CuNi3Ti4 (Pmm2) | r²SCAN | largest atomic moment 0.18 μB | magnetisation 0.00 T | size of the spin polarisation at Fermi level 0.0 % | lead of parallel spins over the best other order -4 meV per magnetic atom
Mn(NH2)2 (Ibam) | r²SCAN | largest atomic moment 3.78 μB | magnetisation 0.00 T | lead of parallel spins over the best other order -270 meV per magnetic atom
LaFe3Ge (P4/nmm) | r²SCAN | largest atomic moment 2.83 μB | magnetisation 0.00 T | size of the spin polarisation at Fermi level 0.0 % | lead of parallel spins over the best other order -5 meV per magnetic atom
NiTeO3·H2O (Ama2) | r²SCAN+U | largest atomic moment 1.71 μB | magnetisation 0.00 T | lead of parallel spins over the best other order -11 meV per magnetic atom
NiMnB2O6 (R-3) | r²SCAN+U | largest atomic moment 2.60 μB | magnetisation 0.14 T | lead of parallel spins over the best other order -2.5 meV per magnetic atom
Co2Y (Cmcm) | GGA-PBE | largest atomic moment 1.44 μB | magnetisation 0.52 T | size of the spin polarisation at Fermi level 52 % | lead of parallel spins over the best other order 9 meV per magnetic atom [lab value: Co2Y (amorphous): saturation moment per atom 1.07 μB (per Co atom, extrapolated to 0 K)]
CrNi2H2 (C2/m) | r²SCAN | largest atomic moment 2.64 μB | magnetisation 0.00 T | size of the spin polarisation at Fermi level 0.0 % | lead of parallel spins over the best other order -273 meV per magnetic atom
KRuO3 (R-3) | r²SCAN | largest atomic moment 1.37 μB | magnetisation 0.00 T | lead of parallel spins over the best other order -262 meV per magnetic atom
CsCuCl3 (C2/c) | r²SCAN | largest atomic moment 0.58 μB | magnetisation 0.00 T | lead of parallel spins over the best other order -2 meV per magnetic atom [lab value: CsCuCl3 (P6122): ordered moment 0.58 μB (for Cu, at 4.2 K, by neutron diffraction, on a single crystal)]
Re3MnLiO12 (P1) | r²SCAN+U | largest atomic moment 4.19 μB | magnetisation 0.00 T | lead of parallel spins over the best other order -2.4 meV per magnetic atom
TcRbF5 (C2/c) | r²SCAN+rVV10 | largest atomic moment 1.66 μB | magnetisation 0.00 T | lead of parallel spins over the best other order -12.6 meV per magnetic atom
Fe6Bi4O15 (R3m) | r²SCAN+rVV10 | largest atomic moment 3.48 μB | magnetisation 0.00 T | lead of parallel spins over the best other order -439.7 meV per magnetic atom
HfMnF6 (Fm-3m) | r²SCAN | largest atomic moment 4.26 μB | magnetisation 0.00 T | lead of parallel spins over the best other order -1 meV per magnetic atom
Fe2Co2Cs4O9 (C2) | r²SCAN+rVV10 | largest atomic moment 3.32 μB | magnetisation 0.00 T | lead of parallel spins over the best other order -566 meV per magnetic atom
BaCaTi2O5 (P4/mmm) | r²SCAN+U (remark: the magnetic order is undecided) | largest atomic moment 0.30 μB | magnetisation 0.00 T | size of the spin polarisation at Fermi level 0.0 % | lead of parallel spins over the best other order -2.5 meV per magnetic atom
FeK3Te2O9 (P6_3/mmc) | HSE | largest atomic moment 4.10 μB | magnetisation 0.00 T